crystal  space group  functional  remark  ω_max(Γ) [cm-1]  measured
Cu5Ag4Ru  P3m1, #156  PET-OMat-S (machine-learned potential)  without LO-TO splitting  242  -
carbon dioxide-III  -  rVV10  without LO-TO splitting  2294  CO2 (alpha-CO2 (cubic), Pa-3): highest zone-centre phonon 2344 cm⁻¹ (film, 65 K, infrared transmission spectroscopy)
CuAg7  Fm-3m  EAM (force field)  without LO-TO splitting  179  -
AlLaCl6  C2, #5  PET-OMAD-S+D3(BJ) (machine-learned potential)  without LO-TO splitting  363  -
ZnTiLa2As2O2  P-4m2, #115  HSE06  without LO-TO splitting  434  -
In2NiSn  P3m1, #156  PET-OMat-S (machine-learned potential)  without LO-TO splitting  195  -
InCu2Li6  Immm, #71  SevenNet-l3i5 (machine-learned potential)  without LO-TO splitting  424  -
Nb2Ca3O8  R-3m, #166  SevenNet-0 (machine-learned potential)  without LO-TO splitting  874  -
AlAuTe2  I-42d, #122  PBEsol  without LO-TO splitting  308  -
NbScCaBaO6  R3, #146  SevenNet-0 (machine-learned potential)  without LO-TO splitting  759  -
HgBa5  C2/m, #12  PBEsol  without LO-TO splitting  85  -
Sr4ZnO5  I4/m  rigid-ion Morse (force field)  without LO-TO splitting  495  -
MoCo5Pt6  Immm  EAM (force field)  without LO-TO splitting  236  -
Zn4HgCdSe6  P3m1, #156  Stillinger-Weber (force field)  without LO-TO splitting  328  -
Sr4Si3O10  I4/mmm, #139  SevenNet-0 (machine-learned potential)  without LO-TO splitting  646  -
Ce2S2Cl5  Cmmm, #65  SevenNet-0 (machine-learned potential)  without LO-TO splitting  268  -